Calculated properties

When Pd₂AgIn₄Sr (space group Immm) is calculated with HISS, the calculated band gap is 0.00 eV.

We ran HSE06 hybrid DFT on Na3Ag3Sb2 (space group R-3m) (+2% uniaxial strain along [0001]) (remark: without LO-TO splitting) and found that its highest zone-center phonon frequency is 214 cm-1.

When VW3 (space group Immm) is calculated with MACE-MPA-0 (machine-learned potential), the bulk modulus is 333 GPa.

When omega-phase Nb (uniaxially strained by +1.5% along [11̄00]) is calculated with GFN1-xTB (tight binding), the energy relative to the unstrained cell is -0.282 meV/atom and the uniaxial stress, positive in tension is -0.148 GPa.

We ran HISS on W₃TaHf₄Si₄ (space group I4̄2m) and found that its density of states within about 0.4 eV of the Fermi level is 0.342 states/eV per atom.

We ran PET-OMat-S (machine-learned potential) on IrRh₂V (space group Ama2) and found that its volume is 13.8 Å³/atom.

We ran r2SCAN meta-GGA on Zn₂HgS₃ (space group R3m) and found that its volume is 21.6 Å³/atom.

We ran PET-OMAD-S+D3(BJ) (machine-learned potential) on Ga3TeSe2 (space group Cm) (-1% biaxial strain in the (001) plane) and found that its volume is 24.2 Å³/atom.

We ran HSE06 hybrid DFT on Cu2In2STe3 (space group C2) and found that its calculated smallest direct gap is 1.016 eV and its hole mass (harmonic mean over directions) is 0.246 m_e.

When RhPd₃ (space group Pm3̄m) (lattice parameters set to Pd₃Ag values) is calculated with rev-vdW-DF2 (remark: doubtful), the mean Fermi velocity is 2.406 10⁵ m/s.

We ran PET-MAD-S 1.6 (machine-learned potential) on Ba₄H₄AtCl₃ (space group I4mm) and found that its volume is 26.2 Å³/atom.

We ran HSE06 hybrid DFT on Hg₄Se₃Te (space group R3m) and found that its formation energy is -0.30 eV/atom.

When AlGa₃In₂NP₅ (space group Cm) is calculated with PET-MAD-S 1.6 (machine-learned potential), the volume is 20.3 Å³/atom.

When Bi₂CoO₆ (space group P3̄1m) (uniaxially strained by +0.8% along [0001]) is calculated with DFT (PBEsol) (remark: doubtful: the cells may be in different spin or electronic states, so their differences needn't come from the stated change; without LO-TO splitting), the highest zone-center phonon frequency is 479 cm-1.

We ran DFT (PBEsol) on A15 GaV₃ (space group Pm3̄n) and found that its lattice constant a is 4.722 Å, its density is 7.019 g/cm³, its mean distance to the nearest neighbour is 2.431 Å, its shortest distance from V to its first shell of neighbours is 2.361 Å and its longest distance from V to its first shell of neighbours is 2.892 Å. When GaV3 (Pm-3n) is measured, a = 4.818 Å and the density is 6.64 g/cm³ (x-ray lattice parameters).

When fluorite-type In₂Pt is calculated with HSEsol, the density of states within about 0.2 eV of the Fermi level is 0.322 states/eV per atom and the mean Fermi velocity is 13.48 10⁵ m/s.